Computed values

| Compound | Symmetry | Case | Theory | Remark | Result | measured |
|---|---|---|---|---|---|---|
| Y3Ge6N11 | P4bm, No. 100 | - | r2SCAN with independent particles and HSE06's gap, where absorption reaches 1 per μm | by direct transitions alone, 0.28 eV above the indirect gap | threshold energy hν for an absorption coefficient of 1 per micron 4.32 eV | - |
| KCeAuS3 | Cmcm, No. 63 | - | HSE06, with r2SCAN's spin-orbit correction | - | calculated band gap energy E_g of the photodiode material 1.64 eV | - |
| Ag2HgSiO4 | Fmm2, No. 42 | - | r2SCAN+rVV10 | - | calculated Kane energy at the minimum direct band gap 0.30 eV | - |
| Mg2OS | Pmmn, No. 59 | - | Boltzmann equation in the hybrid HSE06 | - | relative coherence contribution to the lattice thermal conductivity at 300 K (BTE, HSE06) 5.08 %; κ_L anisotropy (max/min) at 300 K from the HSE06 phonon BTE 1.90; lattice contribution to the thermal conductivity at 300 K, minimized over direction (Boltzmann equation, HSE06 hybrid functional) 5.89 W/m·K; mean frequency-normalised phonon linewidth at 300 K from HSE06 Boltzmann transport 1.86 %; average κ_L at 300 K (HSE06, BTE) 8.17 W/m·K; HSE06 mean lattice thermal conductivity κ_lat at 300 K including boundary scattering in 20 nm grains 4.74 W/m·K | - |
| Sr4Mn3O10 | Cmce | temperature: 300, mass of: Sr, mass: 137.3 | Boltzmann equation in r2SCAN+U, with Sr's mass set to 137.3 | - | r2SCAN+U BTE mode-averaged phonon linewidth normalized by frequency at 300 K with mass substitution on one element 3.56 %; fraction of κ_L due to wave-like tunneling at 300 K from the r2SCAN+U Boltzmann transport equation with one element's atomic mass altered 27.34 %; four-phonon scattering fraction for heat-carrying phonons at 300 K (BTE, r2SCAN+U, one element's mass changed) 14.2 %; κ-weighted median phonon MFP at 300 K with mass substitution on one element (Boltzmann transport, r2SCAN with Hubbard U) 4.7 nm | - |
| LiSn2Te3 | Immm, No. 71 | - | r2SCAN+rVV10, for the best-conducting or the mean polarisation | above a zero of ε1 at 1.07 eV that is too damped to count | E_pl of the lowest plasmon mode (best-conducting or average polarization) 15.30 eV | - |
| InGaSe3 | P61, No. 169 | - | r2SCAN+rVV10 with independent particles and HSE06's gap, at 589 nm | - | optical birefringence at λ = 589 nm (provided ħω is below the direct bandgap) 0.082; index of refraction at λ = 589 nm (if hν is below the direct bandgap) 2.88 | - |
| Pd5AlSb(113) surface | P4/mmm, No. 123 | - | r2SCAN | - | surface energy γ 1.40 J m-2 | - |
| Bi5Se5S2(20-3) surface | C2/m, No. 12 | - | r2SCAN+rVV10 | - | work function φ 4.52 eV | - |
| SrZnPF | P4/nmm | - | r2SCAN | - | lattice contribution to the thermal conductivity at 300 K, maximized over direction (Boltzmann equation, r2SCAN functional) 6.75 W/m·K | - |
| Cu4(SO4)Te | P213 | (100) surface | r2SCAN | - | ionisation energy 5.66 eV | - |
| Sc2CrGe2 | P4/mbm, No. 127 | non-spin-polarized | r2SCAN | - | bulk modulus 119 GPa | - |
| TiNb3O6 | R-3, No. 148 | - | HSE06, of the electrons alone, at long wavelengths | - | birefringence 0.086; refractive index 2.708 | - |
| lead thiohypodiphosphate (Pb2P2S6) | P21/c, No. 14 | - | r2SCAN+rVV10 | - | bulk modulus 38 GPa | - |
| Na3Sr3GaP4 | P63mc, No. 186 | - | r2SCAN+rVV10 | - | average volume per atom 25.2 A^3/atom | volume 25.49 Å³/atom (diffraction) |
| Ca2WO5 | P21/c | - | HSE06 | - | high-frequency dielectric constant ε_∞ 3.91; frequency of the lowest-lying optic mode at the zone centre -118 cm⁻¹; frequency of the highest optical mode at the Γ point (LO–TO splitting included) 892 cm⁻¹ | - |